Computed values

* K3TlIn2Cl6 (C2/m): r²SCAN+rVV10 VB1–VB2 splitting 0.00 eV
* HfRuPdGa (I-4m2): r2SCAN 5d-projected local density of states at the Fermi level per eV per hafnium atom 0.29, 4d-projected local density of states at the Fermi level per eV per ruthenium atom 0.27, 4d-projected local density of states at the Fermi level per eV per palladium atom 0.12, 4s-projected local density of states at the Fermi level per eV per gallium atom 0.015, 4p-projected local density of states at the Fermi level per eV per gallium atom 0.19
* orthorhombic Bi$_{3}$Er$_{5}$ (Pnma): r²SCAN+rVV10 electron occupation of the 5d subshell per erbium atom 2.2, occupied Er 5d band centre relative to E$_{F}$ -1.97 eV, electron occupation of the 6s subshell per bismuth atom 1.6, occupied Bi 6s band centre relative to E$_{F}$ -11.58 eV, electron occupation of the 6p subshell per bismuth atom 3.7, occupied Bi 6p band centre relative to E$_{F}$ -3.20 eV
* triclinic CoCaSrO$_{4}$ (P$\bar{1}$): r²SCAN+U hole effective mass at 5° from the normal to the ac plane 7.2 m_0, effective mass of holes at 5° to the bc-plane normal 21 m_0, hole mass 6° off the c-axis 30 m_0
* hexagonal InMg$_{2}$N (P6$_{3}$/mmc): r2SCAN modulus of elasticity in shear 22.8 GPa, E-modulus 61.2 GPa, transverse contraction ratio 0.35, ρ$_{calc}$ 4.34 g/cm³, bulk modulus B 62.9 GPa, universal elastic anisotropy index 15
* trigonal GdFe$_{3}$B$_{4}$O$_{12}$ (P3$_{1}$21): r²SCAN+U Néel transition temperature 41 K, mean-field ordering temperature 71 K, paramagnetic Curie temperature θ$_{p}$ -63 K, magnon band width 8.9 meV, maximum spin wave speed c$_{max}$ 0.86 km s⁻¹, slowest magnon speed 0.66 km s⁻¹ [experiment: Néel temperature = 37 K (for Fe, of the Fe moments, by specific heat and spectroscopy, on a single crystal)]
* orthorhombic Zn$_{2}$Cu$_{3}$Sr (Cmcm): r2SCAN formation enthalpy -0.2 eV per atom
* tetragonal SnRh$_{2}$SrSb (P4/nmm): r2SCAN electron occupation of the 5s subshell per antimony atom 1.6, occupied Sb 5s band centre relative to E$_{F}$ -10.23 eV, electron occupation of the 5p subshell per antimony atom 3.6, occupied Sb 5p band centre relative to E$_{F}$ -3.79 eV
* orthorhombic InPtCa$_{2}$ (Amm2): r2SCAN DOS(E$_{F}$) (with SOC) 0.53 per eV per atom
* monoclinic Mg$_{2}$Ba$_{3}$P$_{4}$ (C2/m): r²SCAN+rVV10 first-neighbor distance r(P–P) 2.26 Å, distance between the nearest magnesium and phosphorus atoms 2.57 Å, distance between the nearest barium and phosphorus atoms 3.20 Å
* triclinic MnAcTl$_{2}$O$_{6}$ (P1): r2SCAN conduction-band effective mass 0.47 m_0
* orthorhombic Ba$_{3}$OTe$_{2}$ (Pnma): r²SCAN+rVV10 ⟨V$_{Bader}$⟩(Ba) 29.3 Å^3, ⟨V$_{Bader}$⟩(O) 19.1 Å^3, ⟨V$_{Bader}$⟩(Te) 55.5 Å^3
* CaPb2As2O6 (C2/m): r2SCAN electron occupation of the 4p subshell per arsenic atom 1.8, barycentre of the filled part of the As 4p band referenced to the valence band edge E$_{v}$ -4.37 eV, electron occupation of the 2p subshell per oxygen atom 5.0, barycentre of the filled part of the O 2p band referenced to the valence band edge E$_{v}$ -3.43 eV
* orthorhombic Pt$_{2}$Mg$_{5}$Y (Immm): r2SCAN formation enthalpy -0.6 eV per atom
* tetragonal PuNBr (P4/nmm): r²SCAN+rVV10 Bader partial charge averaged over Pu sites 2.08 e, Bader partial charge averaged over N sites -1.41 e, Bader partial charge averaged over Br sites -0.67 e
* tetragonal CuRh$_{2}$Ni (I$\bar{4}$m2): r2SCAN worst-axis ρ$_{0λ}$ 13.1 ×10⁻¹⁶ Ω m²
* C11H9F2N5OS (P-1): r²SCAN+rVV10 ΔE$_{hull}$ 320 meV/atom, atomization energy per atom 4.92 eV per atom, ρ$_{calc}$ 1.67 g/cm³
* monoclinic Sn$_{2}$Cs$_{2}$Se$_{5}$ (C2/c): r²SCAN+rVV10 electron occupation of the 5p subshell per cesium atom 6.0, barycentre of the filled part of the Cs 5p band referenced to the valence band edge E$_{v}$ -7.52 eV, electron occupation of the 5s subshell per tin atom 1.3, barycentre of the filled part of the Sn 5s band referenced to the valence band edge E$_{v}$ -7.27 eV, electron occupation of the 5p subshell per tin atom 2.1, electron occupation of the 4p subshell per selenium atom 4.7
* monoclinic ScKGeS$_{4}$ (P2$_{1}$/m): r²SCAN+rVV10 V/N 24 Å³ per atom
* hexagonal V$_{3}$Nb$_{2}$Si (P6$_{3}$/mmc): r2SCAN worst-axis ρ$_{0λ}$ 14.7 ×10⁻¹⁶ Ω m²
* Ca2MnPt2 (Immm): r2SCAN formation enthalpy -0.9 eV per atom
* KNa2UBr6 (R3): r²SCAN+U shifted to the HSE06 gap n$_{⊥c}$ (λ = 589 nm) 1.78, refractive index n in the crystallographic c direction at λ = 589 nm 1.77
* cubic Cs$_{2}$MgFeC$_{6}$N$_{6}$ (Fm$\bar{3}$m): r2SCAN conduction-band effective mass 2.30 m_0
* triclinic C$_{14}$H$_{18}$Cl$_{2}$N$_{2}$Pd (P$\bar{1}$): r²SCAN+rVV10 VB1–VB2 splitting 0.22 eV
* rhombohedral Pt$_{2}$Rh$_{7}$Y$_{3}$ (R$\bar{3}$m): r2SCAN DOS(E$_{F}$) (with SOC) 0.69 per eV per atom, atomization energy per atom with SOC 5.64 eV per atom
* orthorhombic Zn$_{3}$Au$_{2}$Ag (Cmmm): r2SCAN formation enthalpy -0.2 eV per atom
* hexagonal PdLaAs (P6$_{3}$/mmc): r2SCAN 5d-projected local density of states at the Fermi level per eV per lanthanum atom 0.23, 4f-projected local density of states at the Fermi level per eV per lanthanum atom 0.017, 4d-projected local density of states at the Fermi level per eV per palladium atom 0.022, 4s-projected local density of states at the Fermi level per eV per arsenic atom 0.001, 4p-projected local density of states at the Fermi level per eV per arsenic atom 0.040
* tetragonal AuCoZr$_{4}$ (P4/mcc): r2SCAN distance between the nearest zirconium and cobalt atoms 2.70 Å, first-neighbor distance r(Au–Au) 2.76 Å
* tetragonal MnAgSeF$_{2}$ (P4/mmm): r2SCAN L* 50, CIELAB a* 50, CIE 1976 b* coordinate 25, C* 56
* tetragonal Ru$_{3}$V$_{2}$Ta (P4/mmm): r2SCAN total magnetic moment per atom 0.0 μB/atom
* orthorhombic Gd$_{3}$Li$_{4}$Si$_{4}$ (Immm): r2SCAN electron occupation of the 5d subshell per gadolinium atom 2.2, occupied Gd 5d band centre relative to E$_{F}$ -1.91 eV, electron occupation of the 4f subshell per gadolinium atom 7.0, occupied Gd 4f band centre relative to E$_{F}$ -5.11 eV, electron occupation of the 3p subshell per silicon atom 3.3, occupied Si 3p band centre relative to E$_{F}$ -1.69 eV
* hexagonal Ag$_{2}$MgLa (P6$_{3}$/mmc): r2SCAN Bader partial charge averaged over La sites 1.41 e, Bader partial charge averaged over Mg sites 1.32 e, Bader partial charge averaged over Ag sites -1.37 e